Calculated properties

N$_{3}$NbZr$_{2}$ (P-6) was studied in PBEsol+SOC, where its DOS within ~0.2 eV of E$_{F}$ equals 0.636 states/eV per atom.

HfTi2IrSi4 (Pm) was studied in PBE, where its DOS within ~0.2 eV of E$_{F}$ equals 0.492 states/eV per atom.

Cr2OTeCl2 (Pmm2) was studied in rev-vdW-DF2, where its DOS within ~0.2 eV of E$_{F}$ equals 0.589 states/eV per atom, its spin polarisation near the Fermi level equals 90.70 % and its max. atomic spin moment m$_{s}$ equals 3.557 Bohr magnetons.

Within r2SCAN, FeMnO$_{3}$ (R3c) (remark: doubtful) is found to have a DOS within ~0.2 eV of E$_{F}$ of 0.579 states/eV per atom and a spin polarisation near the Fermi level of -34.64 %.

Within PBEsol, B2 AgLi is found to have a DOS within ~0.2 eV of E$_{F}$ of 0.301 states/eV per atom.

BiGaNi$_{6}$ (Pmm2) was studied in PBE, where its DOS within ~0.2 eV of E$_{F}$ equals 0.798 states/eV per atom.

Ti6InAlC2 (P4/mmm) was studied in PBEsol, where its DOS within ~0.2 eV of E$_{F}$ equals 0.615 states/eV per atom.

Within r2SCAN, C$_{4}$MoTa$_{2}$V (R-3m) (biaxial ε$_{∥}$ = +1%, (0001) plane) is found to have a DOS within ~0.2 eV of E$_{F}$ of 0.337 states/eV per atom.

hexagonal Sb2Te (P-3m1) (-1% biaxial strain in the (0001) plane) was studied in revPBE (remark: doubtful), where its DOS within ~0.2 eV of E$_{F}$ equals 0.098 states/eV per atom.

In2B2N3As (Pmm2) was studied in r²SCAN+rVV10, where its DOS within ~0.2 eV of E$_{F}$ equals 0.177 states/eV per atom.

MnAuAl4 (I422) (+1.5% uniaxial strain along [001]) was studied in WC, where its DOS within ~0.2 eV of E$_{F}$ equals 0.432 states/eV per atom, its spin polarisation near the Fermi level equals 10.24 % and its max. atomic spin moment m$_{s}$ equals 2.052 Bohr magnetons.

NiPd$_{2}$PtSi$_{4}$ (Pm) (biaxial ε$_{∥}$ = +3%, (001) plane) was studied in LDA, where its DOS within ~0.2 eV of E$_{F}$ equals 0.253 states/eV per atom.

C$_{3}$Ge$_{5}$ (P3m1) (P = 8 GPa) was studied in PBEsol, where its DOS within ~0.2 eV of E$_{F}$ equals 0.351 states/eV per atom.

Within PBEsol, Hf4TaC5 (R-3m) (+2% biaxial strain in the (10-10) plane, other dimensions held) is found to have a DOS within ~0.2 eV of E$_{F}$ of 0.214 states/eV per atom and an average in-plane normal stress (+ tensile, − compressive) of 12.38 GPa.

Sn3Ge3Si2 (P3m1) was studied in PBEsol (remark: doubtful), where its DOS within ~0.2 eV of E$_{F}$ equals 0.066 states/eV per atom.

Within AM05, PtPdGeSi (P21/m) is found to have a DOS within ~0.2 eV of E$_{F}$ of 0.264 states/eV per atom.

ZrSeTe (P3m1) was studied in r²SCAN+rVV10, where its DOS within ~0.2 eV of E$_{F}$ equals 0.153 states/eV per atom and its ⟨v$_{F}$⟩ equals 3.652 10⁵ m/s.

titanium bismuth aluminum oxide (TiBi2AlO6) (R3) was studied in PBEsol, where its DOS within ~0.2 eV of E$_{F}$ equals 0.332 states/eV per atom.

Within PBEsol, NiPdPt$_{2}$ (Pmmm) (keeping the CoPt$_{2}$Ni lattice) is found to have a DOS within ~0.2 eV of E$_{F}$ of 1.639 states/eV per atom, a ⟨v$_{F}$⟩ of 2.717 10⁵ m/s, a spin polarisation near the Fermi level of -25.02 % and a max. atomic spin moment m$_{s}$ of 0.628 Bohr magnetons.

Within BLYP, CuIr (P-6m2) (keeping the CoCu lattice) is found to have a DOS within ~0.2 eV of E$_{F}$ of 0.940 states/eV per atom and a ⟨v$_{F}$⟩ of 3.761 10⁵ m/s.

Within GFN1-xTB (tight binding), GeSi (P6$_{3}$/mmc) is found to have a DOS within ~0.2 eV of E$_{F}$ of 0.495 states/eV per atom, a ⟨v$_{F}$⟩ of 6.305 10⁵ m/s and a structural energy difference relative to the P-3m1 form of 359.8 meV per atom.

TaWMo3P5 (P3m1) (-1.6% biaxial strain in the (10-10) plane) was studied in optB88-vdW, where its DOS within ~0.2 eV of E$_{F}$ equals 0.397 states/eV per atom.

A two-dimensional structure of FeMnTe$_{2}$ (uniaxial strain of +2% in the sheet plane, transverse to the shortest primitive vector, no Poisson relaxation) was studied in PBE, where its DOS within ~0.2 eV of E$_{F}$ equals 0.638 states/eV per atom, its spin polarisation near the Fermi level equals 51.18 % and its max. atomic spin moment m$_{s}$ equals 2.035 Bohr magnetons.

NbTa$_{2}$W$_{3}$ (Cmmm) (biaxial ε$_{∥}$ = +1%, (001) plane) was studied in PBEsol, where its DOS within ~0.2 eV of E$_{F}$ equals 0.699 states/eV per atom, its E$_{strained}$ − E$_{unstrained}$ equals 3.557 meV per atom and its average in-plane normal stress (+ tensile, − compressive) equals 3.490 GPa.

InLiO (P4/mmm) (+1.6% biaxial strain in the (110) plane, other dimensions held) was studied in r2SCAN, where its DOS within ~0.2 eV of E$_{F}$ equals 0.124 states/eV per atom.

Within LDA, Co$_{2}$FeNi (P4/mmm) (keeping the FePt$_{2}$Ni lattice) is found to have a DOS within ~0.2 eV of E$_{F}$ of 1.219 states/eV per atom, a spin polarisation near the Fermi level of -73.73 % and a max. atomic spin moment m$_{s}$ of 2.772 Bohr magnetons.

Within LDA, C54 Si$_{2}$Ti (Fddd) is found to have a DOS within ~0.2 eV of E$_{F}$ of 0.366 states/eV per atom.

Within PBEsol, CoIrPtRu (P4mm) (keeping the RuCoPtNi lattice) is found to have a DOS within ~0.2 eV of E$_{F}$ of 1.080 states/eV per atom, a ⟨v$_{F}$⟩ of 3.894 10⁵ m/s, a spin polarisation near the Fermi level of -17.89 % and a max. atomic spin moment m$_{s}$ of 1.115 Bohr magnetons.

Within PBEsol, Co$_{2}$Ge$_{3}$Ni$_{2}$Si (Pm) (ε = -3% along [010], all other strain components zero) is found to have a DOS within ~0.2 eV of E$_{F}$ of 0.373 states/eV per atom, an E$_{strained}$ − E$_{unstrained}$ of 6.856 meV per atom and an applied uniaxial stress (σ > 0 for tension) of -5.970 GPa.

Within r2SCAN, C$_{2}$HfN$_{3}$Ti$_{4}$ (R3m) (biaxial ε$_{∥}$ = +0.5%, (0001) plane) is found to have a DOS within ~0.2 eV of E$_{F}$ of 0.279 states/eV per atom, an E$_{strained}$ − E$_{unstrained}$ of 0.888 meV per atom and an average in-plane normal stress (+ tensile, − compressive) of 2.998 GPa.

Experiment gives unstrained FeNi (alloy, Fm-3m) an ordered moment of 2.6 μB (for Fe, neutron diffuse scattering). Within PBEsol, FeNi (C2/m) (biaxial ε$_{∥}$ = +1.5%, (100) plane) is found to have a DOS within ~0.2 eV of E$_{F}$ of 0.869 states/eV per atom, a ⟨v$_{F}$⟩ of 3.027 10⁵ m/s, a spin polarisation near the Fermi level of -62.12 % and a max. atomic spin moment m$_{s}$ of 2.683 Bohr magnetons.

Within r²SCAN+D3(BJ), B$_{2}$NSb (Cmm2) is found to have a DOS within ~0.2 eV of E$_{F}$ of 0.226 states/eV per atom and a ⟨v$_{F}$⟩ of 6.229 10⁵ m/s.